When MnGeO4 in P4_2/m is calculated with r²SCAN, the maximum local magnetic moment is 2.45 μB, the magnetization is 0.00 T and the min(E_non-FM) − E_FM is -50 meV per magnetic atom. We ran r²SCAN on ZnNi2Co2Fe in P4/mmm and found that its E_f is -0.1 eV atom⁻¹. We ran HSE06 on ReW7Ba16O39N in Cm and found that its volume per atom is 15 Å³/atom. When Al3RuLa2 in P6_3/mmc is calculated with r²SCAN, the incompressibility is 83 GPa. When Cd3Y2Na2 in I4/mmm is calculated with r2SCAN+rVV10, the calculated band gap is 0.0 eV. We ran r²SCAN on ZrHf2LiSe6 in P-31m and found that its ρ is 6.42 g/cm3, its decomposition energy (negative if stable) is 4 meV atom⁻¹, its cohesive energy is 5.09 eV atom⁻¹ and its DOS at E_F is 0.34 per eV per atom. When the (0001) surface of YAgS2 in R-3m is calculated with r²SCAN (remark: may be polar), the specific surface energy is 1.3 J/m2. We ran r²SCAN on V3Sc2Na3O12 in Ia-3d and found that its ε_elec from r2SCAN is 3.78. When the V3O(20-1) surface in C2/m is calculated with r²SCAN, the work function Φ is 3.6 eV. When Ga2Au2Co5 in I4/mmm is calculated with r²SCAN, the volume per atom is 13 Å³/atom. When Cs3CuWSeS4 in P21/m is calculated with r2SCAN+rVV10, the volume per atom is 35 Å³/atom. We ran r2SCAN+rVV10 on the TiAg2BaS4(001) surface in I222 and found that its specific surface energy is 0.5 J/m2. When the ordered Mg0.6Hg0.4Se(001) surface in I-4m2 is calculated with r2SCAN+rVV10, the semi-local DFT electron affinity (EA) is 4.70 eV and the semilocal ionisation potential IP = E_vac − E_V is 5.68 eV. When Al2Au6Cu in P-62m is calculated with r²SCAN, the E_f is -0.2 eV atom⁻¹. When a neutral vacancy on the Pt sublattice (V_{Pt}) in In4Pt2Y5 in Pbam (platinum chemical potential at its upper limit) is calculated with r²SCAN, the formation enthalpy is 2.8 eV. We ran r2SCAN+rVV10 on BiKTe2 in R-3m and found that its ρ is 5.75 g/cm3, its decomposition energy (negative if stable) is -60 meV atom⁻¹ and its cohesive energy is 2.85 eV atom⁻¹. When CdHf in P4/nmm is calculated with r²SCAN, the ρ is 11.29 g/cm3, the decomposition energy (negative if stable) is 22 meV atom⁻¹, the cohesive energy is 3.79 eV atom⁻¹ and the DOS at E_F is 0.47 per eV per atom. When SrCrO4 in Ia-3d is calculated with r2SCAN+rVV10, the volume per atom is 15 Å³/atom. Experiment gives SrCrO4 (P21/c) a volume of 14.26 Å³/atom (diffraction). When Fe6Ca2O11 in R32 is calculated with r2SCAN+U (remark: the magnetic order is undecided), the net magnetization is 0.7 μB/atom. We ran r²SCAN on SnAuLa in F-43m and found that its shear modulus G is 30 GPa and its Young's modulus (Y) is 80 GPa. When NbCu3O4 in I23 is calculated with r2SCAN+U, the calculated band gap is 1.7 eV. We ran r²SCAN on Sc2GeSe in P6_3/mmc and found that its net magnetization is 0.0 μB/atom. When Nb20GdLaLi2O32 in P1 is calculated with r²SCAN, the ρ is 6.11 g/cm3, the decomposition energy (negative if stable) is 92 meV atom⁻¹ and the cohesive energy is 6.70 eV atom⁻¹. When MnZr2Sb3 in P-4m2 is calculated with a learned potential, on slabs that it relaxed and DFT didn't, the average surface energy of the equilibrium crystal shape from slabs relaxed with a machine-learned potential rather than DFT is 1.03 J/m2, the Wulff area fraction of the main facet family from slabs relaxed with a machine-learning potential but not with DFT is 59 %, the equilibrium crystal shape (ECS) flatness (slabs relaxed by ML potential, not DFT) is 1.2, the Wulff shape elongation (MLIP-relaxed slabs, no DFT relaxation) is 1 and the sphericity of the equilibrium crystal shape from slabs relaxed with a machine-learning potential rather than DFT is 0.89. We ran r2SCAN+rVV10 on Hf2Pt2SnGe in I-42d and found that its E_f is -1.1 eV atom⁻¹. When InDyS2 in R-3m is calculated with r2SCAN+rVV10 (remark: 4f moments left out), the net magnetization is 0.0 μB/atom. We ran r2SCAN+rVV10 on Sn6InCd6Ag14GdTe14Se14 in P1 and found that its shear modulus G is 11 GPa and its Young's modulus (Y) is 30 GPa. When Nb21Sc6C26 in Fm-3m is calculated with r²SCAN, the incompressibility is 272 GPa. We ran r²SCAN on FeSrO4 in I4_1/a and found that its shear modulus G is 28 GPa and its Young's modulus (Y) is 74 GPa. We ran r²SCAN on Cu2La3BaN4 in Amm2 and found that its ρ is 6.70 g/cm3, its decomposition energy (negative if stable) is 71 meV atom⁻¹, its cohesive energy is 5.07 eV atom⁻¹ and its DOS at E_F is 0.22 per eV per atom. When Pt2NiZr3 in Cmcm is calculated with r²SCAN, the E_f is -0.9 eV atom⁻¹. When ordered Hf0.8Zr0.2C in I4/m is calculated with r²SCAN, the shear modulus G is 189 GPa and the Young's modulus (Y) is 451 GPa.